Formula & Space group & System & Method & Remark & Result & expt. \\
\hline
NaBiHf$_2$O$_6$ & P4mm & - & r2SCAN meta-GGA & doubtful & hole mass (harmonic mean over directions) 1.803 m_e & - \\
CdZnTe$_2$ & R3m & (0001)-plane biaxial strain: +1% & PBE+rVV10L & - & hole mass (harmonic mean over directions) 0.155 m_e & - \\
ordered Cs0.5Na0.5Cl & Cmcm & - & DFT (PBE) & - & hole mass (harmonic mean over directions) 1.605 m_e & - \\
GeSiO4 & F-43m & on the lattice of SnSiO4 & DFT (PBE) & doubtful & hole mass (harmonic mean over directions) 1.893 m_e & - \\
ordered In0.5Ga0.5AlO3 & R3 & - & DFT (PBEsol) & doubtful & hole mass (harmonic mean over directions) 1.884 m_e & - \\
rock-salt potassium fluoride & - & P = 8 GPa & DFT (PBE) & doubtful & hole mass (harmonic mean over directions) 2.398 m_e & - \\
SnZnO$_2$ & P4/nmm & - & DFT-LDA & - & hole mass (harmonic mean over directions) 0.604 m_e & - \\
GeSi7C8 & Pm & on the lattice of SnSi7C8 & GFN1-xTB (tight binding) & - & hole mass (harmonic mean over directions) 1.053 m_e & - \\
titanium(IV) oxide (TiO$_2$) & P3$_1$21 & - & rSCAN & doubtful & hole mass (harmonic mean over directions) 1.710 m_e & TiO2 (anatase, I41/amd): hole mass = 0.8 m_e (298 K) \\
Ga$_5$Al$_3$Se$_8$ & P3m1 & biaxially strained by +3% in the (0001) plane, cell otherwise fixed & PBE+D3 & - & hole mass (harmonic mean over directions) 0.238 m_e & - \\
CaH12O6Br2 & P321 & +1% uniaxial strain along [0001] & LAK & doubtful & hole mass (harmonic mean over directions) 1.379 m_e & - \\
anatase HfO2 & I41/amd & - & DFT (PBE) & doubtful & hole mass (harmonic mean over directions) 1.121 m_e & - \\
Sn4S5Se3 & Cm & -1.5% uniaxial strain along [010] & PBE+D3(BJ) & doubtful & hole mass (harmonic mean over directions) 0.463 m_e & - \\
Sc$_2$GeSiO$_7$ & Cm & - & DFT (PBEsol) & doubtful & hole mass (harmonic mean over directions) 2.772 m_e & - \\
CuScI$_3$Br & Cm & - & PBE+D3(BJ) & - & hole mass (harmonic mean over directions) 0.770 m_e & - \\
caesium silver bismuth chloride double perovskite & - & (111)-plane biaxial strain: -3.6% & GLLB-SC & - & hole mass (harmonic mean over directions) 0.455 m_e & - \\
Ge$_2$CO$_2$ & I$\bar{4}$m2 & - & revPBE & - & hole mass (harmonic mean over directions) 0.694 m_e & - \\
TiSiC$_2$ & P3m1 & - & DFT (PBE) & - & hole mass (harmonic mean over directions) 0.402 m_e & - \\
tetragonal lead titanium oxide & - & (110)-plane biaxial strain: +1% & mBJ & - & hole mass (harmonic mean over directions) 0.604 m_e & - \\
MoW3S8 & Imm2 & -3% biaxial strain in the (010) plane, other dimensions held & PBE+D3(BJ) & - & hole mass (harmonic mean over directions) 0.769 m_e; energy relative to the unstrained cell 32.02 meV/atom; mean in-plane stress, positive in tension -10.27 GPa & - \\
SrCaO$_2$ & R$\bar{3}$m & uniaxial strain ε = +1.2% along [0001] & r2SCAN meta-GGA & - & hole mass (harmonic mean over directions) 0.891 m_e; energy relative to the unstrained cell 1.163 meV/atom; uniaxial stress, positive in tension 2.027 GPa & - \\
wurtzite boron nitride & - & biaxially strained by +1.5% in the (0001) plane, cell otherwise fixed & DFT (PBE) & - & hole mass (harmonic mean over directions) 0.702 m_e; energy relative to the unstrained cell 8.330 meV/atom; mean in-plane stress, positive in tension 14.64 GPa & - \\
scandium orthoaluminate (ScAlO$_3$) & R3m & uniaxial strain ε = +2% along [11$\bar{2}$0] & rev-vdW-DF2 & - & hole mass (harmonic mean over directions) 0.904 m_e; energy relative to the unstrained cell 2.627 meV/atom; uniaxial stress, positive in tension 4.053 GPa & - \\
MgCd$_2$Zn$_2$Te$_5$ & R3m & - & optB88-vdW & - & hole mass (harmonic mean over directions) 0.205 m_e & - \\
LiLu$_4$ScS$_8$ & F$\bar{4}$3m & - & DFT (PBEsol) & - & hole mass (harmonic mean over directions) 0.668 m_e & - \\
YScAlN$_3$ & I4mm & - & revPBE & - & hole mass (harmonic mean over directions) 0.401 m_e & - \\
GaBP$_2$ & P3m1 & - & PW91 & - & hole mass (harmonic mean over directions) 0.319 m_e; shear modulus (Hill average) 75.11 GPa; Young's modulus (Hill average) 181.5 GPa; elastic constant C11 197.8 GPa; elastic constant C12 48.78 GPa & - \\
Zn4SeTe3 & R3m & - & DFT (PBE) & - & hole mass (harmonic mean over directions) 0.180 m_e & - \\
Pb3HgSe4 & R3m & - & DFT-LDA & - & hole mass (harmonic mean over directions) 0.424 m_e & - \\
Na$_4$Au$_2$SbAs & Amm2 & (100)-plane biaxial strain: +0.75% & DFT (PBEsol) & - & hole mass (harmonic mean over directions) 0.287 m_e & - \\
SnGeSiS$_6$ & Cc & (001)-plane biaxial strain: -2% & LAK & doubtful & hole mass (harmonic mean over directions) 1.164 m_e & - \\
MoS2 & R3m & on the lattice of MoSe2 & rev-vdW-DF2 & - & hole mass (harmonic mean over directions) 0.783 m_e & unstrained MoS2 (2H, P63/mmc): hole mass = 0.8 m_e (in the basal plane, 20 K, ARPES) \\